Calculated properties

hafnium titanium oxide (HfTiO₄) in C2/c, No. 15
functional: G₀W₀@r2SCAN (with r2SCAN's spin-orbit coupling added)
smallest direct bandgap in single-shot GW (G₀W₀) with spin–orbit effects: 5.24 eV
calculated offset of the smallest direct gap above the band gap in G0W0 with SOC: 0.10 eV

TiAlLaBaO₆ in F-43m, No. 216
functional: DFT (r2SCAN)
ΔEf: -3.5 eV per atom

SiS₂F₁₂ in R-3, No. 148, (0001)-oriented surface
functional: r2SCAN+rVV10
ionization potential: 7.9 eV

AlBe₂LiGe₄S₈Cl₈ in P1, No. 1
functional: DFT (r2SCAN)
bulk modulus B0: 16 GPa

C₄H₁₁NBr₂ in Pnma, No. 62, (010)-oriented surface
functional: r2SCAN+rVV10
surface energy per unit area: 0.2 J m⁻²

B2O3 in Cmcm
functional: DFT (r2SCAN)
volume per atom: 10 Å^3/atom
lab value: B2O3 (P3121): volume 9.05 Å³/atom (diffraction)

Si13As9 in P2/m, temperature: 300
functional: DFT (r2SCAN)
r2SCAN-BTE phonon thermal conductivity at room temperature, maximised over all directions: 47.60 W/m·K
isotope-pure κph at room temperature, averaged over directions (BTE, r2SCAN): 23.45 W/m·K
four-phonon (4ph) share of scattering among the phonons responsible for heat transport at room temperature from the Peierls–Boltzmann equation in r2SCAN: 8.0 %
Λ50 at room temperature (phonon BTE, r2SCAN): 209.2 nm
r2SCAN-BTE κl ∥ a at room temperature: 11.88 W/m·K
κ_lat,b (300 K, BTE, r2SCAN): 47.60 W/m·K

Re-Os-Ir compound Re₂OsIr in P-6m2, No. 187
functional: DFT (r2SCAN)
ρ: 21.88 g/cm3
formation energy with respect to competing phases: 63 meV atom⁻¹
cohesive energy: 7.74 eV per atom
N(EF): 0.64 per eV per atom